Computed values

At the rVV10 level, Ge3Sb2S6 [R3m] shows a lowest zone-centre optic mode frequency (negative when imaginary) of 30.15 cm⁻¹.
According to GGA-PBEsol, ScZrTi2P2 [I4mm] has an elastic constant C33 of 298.5 GPa, an elastic constant C44 of 96.43 GPa, a Poisson's ratio (Voigt–Reuss–Hill average) of 0.248, an isotropic aggregate V_P of 7.126 km/s, a transverse sound velocity v_t of the polycrystalline aggregate of 4.127 km/s and a θ_D from elastic constants of 541.2 K.
At the r²SCAN level, Hf3RuCN3 [Pm-3m] shows a DOS within ~0.2 eV of E_F of 0.226 states/eV per atom.
According to HSE, LaScNi2Ga2 [P-3m1] has a V/N of 18.4 A^3/atom.
At the GGA-PBEsol level, Mg2Pd3Sb [P-3m1] (biaxially strained by +2.4% in the (0001) plane) (remark: without LO-TO splitting) shows a highest-frequency Γ mode without LO–TO splitting of 268 cm⁻¹.
According to r²SCAN, Y3CuSnS7 [P63] (+3% biaxial strain in the (0001) plane, other dimensions held) has a lowest zone-centre optic mode frequency (negative when imaginary) of 46.73 cm⁻¹, a one-third of the trace of the high-frequency dielectric tensor of 6.816 and an orientationally averaged refractive index in the long-wavelength limit of 2.611.
At the MACE-MPA-0 (machine-learned potential) level, Mg2ZrO4 [Pbam] shows a formation enthalpy of -3.03 eV per atom.
At the PET-OMAD-S (machine-learned potential) level, TaTiSi2C4 [P3m1] shows an elastic constant C44 of 48.13 GPa, a Poisson's ratio (Voigt–Reuss–Hill average) of 0.317, an isotropic aggregate V_P of 7.206 km/s, a transverse sound velocity v_t of the polycrystalline aggregate of 3.732 km/s and a θ_D from elastic constants of 543.9 K.
At the LDA level, ZrIrPtAu [Pmmm] shows a formation enthalpy of -0.75 eV per atom.
At the GGA-PBEsol level, Mg2CdSe2Te [Cmc21] (-1% uniaxial strain along [100]) shows a calculated minimum direct band gap of 1.751 eV.
At the r²SCAN level, Sr2CaAu [Amm2] shows a D_calc of 4.271 g/cc, a mean NN distance of 3.155 Å, a unit-cell edge length a of 4.148 Å, a lattice constant b of 4.775 Å, a unit-cell parameter c of 16.19 Å and an avg. NN distance at the Ca site (2 neighbors) of 3.078 Å.
At the HSE06+D3(BJ) level, C4N6 [Cmce] (2 GPa) shows a lowest zone-centre optic mode frequency (negative when imaginary) of 80.18 cm⁻¹.
As measured, CdO (rocksalt, Fm-3m) has a highest zone-centre phonon of 262 cm⁻¹ (infrared measurements). At the r²SCAN level, wurtzite cadmium monoxide [P6_3mc] (remark: without LO-TO splitting) shows a highest-frequency Γ mode without LO–TO splitting of 440 cm⁻¹.
According to r²SCAN, Au2ZnSiS4 [Pmn2_1] (biaxially strained by -3.6% in the (001) plane) has a V/N of 20.2 A^3/atom.
According to r²SCAN, eta-AuSn4 [Ccce] (uniaxially strained by +0.8% along [001]) has a maximum distance from Au to its first-shell neighbors of 2.907 Å and an average lateral strain of -0.224 %.
At the PET-OMat-S (machine-learned potential) level, LaCuRhGe2 [I-4m2] shows an elastic constant C44 of 50.37 GPa, a Poisson's ratio (Voigt–Reuss–Hill average) of 0.318, an isotropic aggregate V_P of 4.387 km/s, a transverse sound velocity v_t of the polycrystalline aggregate of 2.267 km/s and a θ_D from elastic constants of 284.1 K.
At the r²SCAN level, ScTa3Zr2 [P-62m] (at the lattice parameters of ScHf3Zr2) shows a c-axis resistivity–mean free path product of 9.142 10⁻¹⁶ Ω m².
According to GGA-PBEsol, CsGaSe2 [C2/c] has a V/N of 33.3 A^3/atom.
At the rVV10+SOC level, ReSn2S2Se4 [P3m1] shows a calculated VBM–CBM gap of 0.00 eV.
At the PET-OMAD-S+D3(BJ) (machine-learned potential) level, ScAl5N6 [P31m] shows a bulk modulus K of 193 GPa.
According to HSE12s+SOC, Ni2ScGe2 [I4/mmm] has a DOS within ~0.2 eV of E_F of 0.417 states/eV per atom.
According to LDA, Ti2Al [P6_3/mmc] has a V/N of 15.6 A^3/atom.
According to r²SCAN, VMoSi [Ima2] has a D_calc of 7.025 g/cc, a mean NN distance of 2.482 Å, a unit-cell edge length a of 4.889 Å, a lattice constant b of 5.819 Å, a unit-cell parameter c of 5.815 Å and an avg. NN distance at the V site (15 neighbors) of 2.867 Å.
At the r2SCAN+rVV10 level, LuLaC2 [R-3m] (remark: doubtful) shows an average band velocity magnitude at E_F of 3.089 10⁵ m/s.
At the r²SCAN level, Ba2SeH2 [I4/mmm] ((100) plane strained biaxially by +1%, remaining dimensions unchanged) shows an E_strain of 1.360 meV atom⁻¹ and a mean biaxial stress (tension positive) of 0.877 GPa.
At the TM level, Ti4CuAl3 [P4/mmm] (remark: doubtful: it includes the strain energy of another functional's geometry) shows a formation enthalpy of -0.34 eV per atom.
At the SevenNet-l3i5 (machine-learned potential) level, Pb2Sn3HgS6 [Cm] shows a G_VRH of 14.31 GPa, an E_Hill of 36.81 GPa, a Poisson's ratio (Voigt–Reuss–Hill average) of 0.286, an isotropic aggregate V_P of 2.774 km/s, a transverse sound velocity v_t of the polycrystalline aggregate of 1.518 km/s and a θ_D from elastic constants of 170.2 K.
At the SOGGA level, La2NiCuGe2 [P-6m2] shows a DOS within ~0.2 eV of E_F of 0.681 states/eV per atom.
At the MS2 level, HfTi2B6 [P6/mmm] shows a V/N of 9.0 A^3/atom.
At the HISS level, LaOs2Al2B [P4/mmm] shows a DOS within ~0.2 eV of E_F of 0.264 states/eV per atom.
According to HSE, Cr3Mo2WB6 [C2] has a DOS within ~0.4 eV of E_F of 0.367 states/eV per atom.
At the PBEsol+DMFT level, CaTi2Ir3 [P4/mmm] shows a largest screened d-shell local moment in the paramagnetic phase of 0.062 Bohr magnetons, a largest unscreened (instantaneous) d-shell local moment of 1.544 Bohr magnetons and a quasi-particle mass in units of the bare band mass of 1.055.